Calculated properties

Compound	Symmetry	Method	Remark	Result	experiment
SrScGa2Al2	P-3m1	r²SCAN	-	average Bader volume of Sr 20.7 Å³; average Bader volume of Sc 12.5 Å³; average Bader volume of Ga 32.1 Å³; average Bader volume of Al 16.7 Å³	-
Sr6CaMn4O13	P21	r2SCAN+U	-	maximum sphere-projected spin moment 3.09 μB; avg. spin splitting (VBM − 1 eV to VBM) 0.005 eV; average spin splitting within 1 eV above the conduction band minimum 0.004 eV; total energy of the lowest non-AM ordering minus that of the lowest AM ordering 0.9 meV per magnetic atom	-
SrSnOSe	Pnma	HSE	-	computed smallest direct gap 2.04 eV; computed electronic band gap Eg with SOC included 1.99 eV; computed lowest direct energy gap with spin–orbit effects 1.99 eV	-
Zn2O2F4	Cm, no. 8	r2SCAN+rVV10	-	electron effective mass m* 5.90 m_e	-
AuAg2Sr	Cmcm, no. 63	r²SCAN	-	number of electrons in occupied 4d states per Ag atom 9.9; centre of gravity of the occupied Ag 4d states with respect to the Fermi energy -4.70 eV; number of electrons in occupied 5d states per Au atom 9.8; centre of gravity of the occupied Au 5d states with respect to the Fermi energy -4.46 eV	-
In2MnNaCl5	Cmc21, no. 36	r2SCAN+U+rVV10	-	electron effective mass m* 0.69 m_e	-
K2GaNpCl6	R3	r2SCAN+rVV10	-	formation enthalpy -2.03 eV atom⁻¹	-
Ba2Ca2As2O	I4/mmm	r2SCAN+rVV10	-	pressure derivative of the band gap -53.8 meV/GPa; computed derivative of the band gap with respect to ln V 2.75 eV; computed hydrostatic deformation potential of the lowest direct gap (dE/d ln V) 2.75 eV; bulk modulus B 51.1 GPa	-
Au2Cu2Ti3	I4/mmm, no. 139	r²SCAN	-	principal EFG component Vzz at the Cu site -1.37 ×10²¹ V/m²; ηQ(Cu) 0.00; magnitude of the Cu quadrupole coupling constant 7.26 MHz; Cu NQR frequency ν_NQR (highest line) 3.63 MHz	-
Sr4Ru4O11	Pm	HSE	-	computed E_gap 0.00 eV	-
Ga3Sr3N5	P-1, no. 2	HSE	-	computed E_gap 2.56 eV	-
Al2MgSc6	P42/mnm, no. 136	r²SCAN	-	magnitude of the Al quadrupole coupling constant 0.751 MHz; Al NQR frequency ν_NQR (highest line) 0.219 MHz	-
ThNa2GeSe4	P2/m, no. 10	r2SCAN+rVV10	-	average Bader volume of Na 9.7 Å³; average Bader volume of Th 21.9 Å³; average Bader volume of Ge 18.8 Å³; average Bader volume of Se 36.5 Å³	-
Nb4MoGe3	I4/mcm	r²SCAN	-	ħω_p 3.08 eV; rms band velocity at the Fermi level 3.17 ×10⁵ m/s; ρ0λ product 17.8 ×10⁻¹⁶ Ω m²; lowest free-carrier plasma energy 2.79 eV; highest plasma frequency ωp in any direction 3.60 eV; ρ0λ along the best axis 13.2 ×10⁻¹⁶ Ω m²	-
LaN3O9	P21/c, no. 14	r2SCAN+rVV10	-	hole effective mass along [010] 7.3 m_e; hole effective mass along [101] 19 m_e	-
Er3ONS2	C2/m, no. 12	r²SCAN	-	formation enthalpy -2.74 eV atom⁻¹	-
ZnNi3Ce2Si4	P-4m2, no. 115	r²SCAN	-	net spin moment 0.00 μB per atom	-
TaCoSr3O7	Aea2, no. 41	r2SCAN+U	-	separation of the two highest valence bands in the VBM spin channel 0.69 eV	-
ZnRhNiCa2	Imm2, no. 44	r²SCAN	-	formation enthalpy -0.37 eV atom⁻¹	-
ZnSbF5	P21/c, no. 14	r²SCAN	-	energy offset between the first and second valence bands 0.00 eV	-
VLiK2O4	C2/m, no. 12	r2SCAN+SOC	-	spin-orbit-induced spin splitting in the valence band 0.00 meV; valence-band spin-splitting coefficient α 0.00 eV Å; magnitude of the conduction-band spin splitting 0.00 meV; SOC-induced spin-splitting parameter α (conduction band) 0.00 eV Å	-
CuRb2Fr2O2	C2/m, no. 12	r2SCAN+rVV10	-	average Bader volume of Fr 72.8 Å³; average Bader volume of Rb 33.3 Å³; average Bader volume of Cu 24.2 Å³; average Bader volume of O 17.3 Å³	-
AlZn3Ba3	Cmcm, no. 63	r²SCAN	-	V/N 31.2 Å3/atom	-
UH4I5	I4, no. 79	r2SCAN+rVV10	-	electron effective mass m* 4.90 m_e	-
CaNaBr3	R-3, no. 148	r2SCAN+rVV10	-	average Bader volume of Na 9.8 Å³; average Bader volume of Ca 13.7 Å³; average Bader volume of Br 42.4 Å³	-
GaRhBa	P213, no. 198	r²SCAN	-	R at λ = 450 nm 49 %; R at λ = 550 nm 54 %; R at λ = 633 nm 53 %; R at λ = 650 nm 52 %	-
YSmNBr3	C2/m, no. 12	r2SCAN+rVV10	-	hole effective mass along [010] 0.85 m_e	-
Y2CaO4	Pnma, no. 62	r²SCAN	-	Y–O nearest-neighbor distance 2.17 angstrom; Ca–O nearest-neighbor distance 2.47 angstrom	-
cadmium pyroniobate	Ima2, no. 46	r2SCAN shifted to the HSE06 gap	-	long-wavelength refractive index 2.25; electronic part of the relative permittivity (εel) 5.06; 589 nm refractive index 2.33; long-wavelength birefringence 0.038; birefringence Δn at 589 nm 0.045; Abbe's number 20	-
1T-NbS2	P-3m1	r2SCAN+rVV10	metallic, and in good metals electrons carry most of the heat	Pugh's ductility index (B/G) 1.44; longitudinal sound velocity vL 4.52 km/s; transverse elastic wave velocity vt 2.71 km/s; average sound velocity 3.00 km/s; characteristic Debye temperature Θ 332 K; amorphous limit of the lattice thermal conductivity 0.76 W/mK	NbS2 (2H, P63/mmc): Debye temperature = 259 K (calorimetric, heat capacity)
AuTlI3	C2/m, no. 12	r2SCAN+rVV10	-	V/N 37.6 Å3/atom	-
InNi2Er2	Cmmm, no. 65	r²SCAN	-	width of the photon-energy range with hyperbolic dispersion 0.00 eV; avg. Im ε_inter for λ from 800 to 2500 nm 35	-